{"compound": "SnSSe", "system": "two-dimensional structure, +2.4% in-plane biaxial strain", "method": "MACE-MPA-0 (machine-learned potential)", "remark": "without LO-TO splitting", "highest Γ-point phonon frequency [cm^-1]": 277}
{"compound": "MgGeO3 (magnesium metagermanate)", "space_group": "Cm", "method": "PBE", "remark": "without LO-TO splitting", "highest Γ-point phonon frequency [cm^-1]": 762, "lab value": "MgGeO3 (R-3): highest zone-centre phonon = 719 cm⁻¹ (powder, 293 K, Raman spectroscopy)"}
{"compound": "PbNiC", "space_group": "F-43m", "method": "PBE", "remark": "without LO-TO splitting", "highest Γ-point phonon frequency [cm^-1]": 197}
{"compound": "Na2TaNbO6", "space_group": "P4mm", "method": "PBE", "remark": "without LO-TO splitting", "highest Γ-point phonon frequency [cm^-1]": 871}
{"compound": "YTaO4 (yttrium tantalate)", "space_group": "P-4m2", "method": "MACE-MPA-0+D3(BJ) (machine-learned potential)", "remark": "without LO-TO splitting", "highest Γ-point phonon frequency [cm^-1]": 672, "lab value": "YTaO4 (M fergusonite (monoclinic)): highest zone-centre phonon = 825 cm⁻¹ (Raman-active modes only, Raman spectroscopy)"}
{"compound": "wurtzite aluminum nitride", "method": "LDA", "remark": "without LO-TO splitting", "highest Γ-point phonon frequency [cm^-1]": 730, "lab value": "AlN (F-43m): highest zone-centre phonon = 646 cm⁻¹ (film, infrared spectroscopic ellipsometry)"}
{"compound": "wurtzite cadmium(II) sulfide", "space_group": "P63mc", "system": "+6.75% shear, axes [0001] and [1-100]", "method": "PBEsol", "remark": "without LO-TO splitting", "highest Γ-point phonon frequency [cm^-1]": 294, "lab value": "CdS (F-43m): highest zone-centre phonon = 246 cm⁻¹ (film, 4.1 nm, 100 K, in situ resonant Raman)"}
{"compound": "Ta2Ag", "space_group": "I4/mcm", "method": "EAM (force field)", "remark": "without LO-TO splitting", "highest Γ-point phonon frequency [cm^-1]": 256}
{"compound": "ZrSi2N4", "space_group": "I-42d", "method": "PBE", "remark": "without LO-TO splitting", "highest Γ-point phonon frequency [cm^-1]": 881}
{"compound": "ordered Si0.5Ge0.25Sn0.25", "space_group": "P3m1", "system": "-2.25% [1-100] uniaxial strain", "method": "PBEsol", "remark": "without LO-TO splitting", "highest Γ-point phonon frequency [cm^-1]": 444}
{"compound": "β-tin silicon", "method": "PBE", "remark": "without LO-TO splitting", "highest Γ-point phonon frequency [cm^-1]": 325, "lab value": "Si (diamond, Fd-3m): highest zone-centre phonon = 15.56 THz (Raman spectroscopy)"}
{"compound": "MnP-type nickel monosilicide", "system": "under 5 GPa pressure", "method": "PET-OMAD-S (machine-learned potential)", "remark": "without LO-TO splitting", "highest Γ-point phonon frequency [cm^-1]": 423, "lab value": "NiSi (Pnma): highest zone-centre phonon = 398 cm⁻¹ (film, Raman scattering at room temperature)"}